Simulation summary

Ti2PdNiSi4 (Pm) was studied in GGA-PBEsol, where its formation energy equals -0.5 eV/atom.
AlB₃As₄ (P4̄3m, No. 215) was studied in GGA-PBEsol, where its volume equals 16 Å³/atom.
Within EAM (force field), TaCu (R-3m) is found to have an elastic constant C11 of 220.9 GPa, an elastic constant C12 of 108.4 GPa, an elastic constant C13 of 48.69 GPa, an elastic constant C33 of 220.2 GPa and an elastic constant C44 of 23.12 GPa.
Within GGA-PBEsol, HfTi2VO8 (P-4m2) (+1.2% biaxial strain in the (001) plane) is found to have a volume of 12 Å³/atom.
SnMoS₄ (P3m1, No. 156) was studied in GGA-PBEsol, where its density of states within about 0.2 eV of the Fermi level equals 0.223 states/eV per atom.
Within PET-OMat-S (machine-learned potential), V3MoO6 (R3) (+2.4% uniaxial strain along [0001]) (remark: doubtful: it relaxed to a cell whose proportions differ from the given one's by over 8%) is found to have a volume of 11 Å³/atom.
La₂FeAlO₆ (P4/mmm, No. 123) was studied in MACE-MPA-0 (machine-learned potential), where its volume equals 12 Å³/atom.
Within PET-OMat-S (machine-learned potential), La₆AlSb (P4/mmm, No. 123) (remark: without LO-TO splitting) is found to have a highest zone-center phonon of 166 cm-1.
Within GGA-PBE, Hf3Ti6Fe4As (P63/mmc) is found to have a lattice constant a of 8.154 Å and a lattice constant c of 7.878 Å.
stannite copper cadmium tin selenide (+3% uniaxial strain along [110]) was studied in r²SCAN, where its volume equals 25 Å³/atom. Measurements on unstrained Cu2CdSnSe4 (I-42m) find a volume of 24.26 Å³/atom (diffraction).
Within PET-MAD-S 1.6 (machine-learned potential), InGaSeTe (Fmmm, No. 69) is found to have a lowest optical phonon at the zone centre (negative if imaginary) of -34.05 cm⁻¹.
MnCoPt₆ (R3̄m, No. 166) was studied in MACE-MPA-0 (machine-learned potential), where its elastic constant C11 equals 275.1 GPa, its elastic constant C12 equals 213.0 GPa, its elastic constant C13 equals 155.5 GPa, its elastic constant C33 equals 343.4 GPa and its elastic constant C44 equals -1.57 GPa.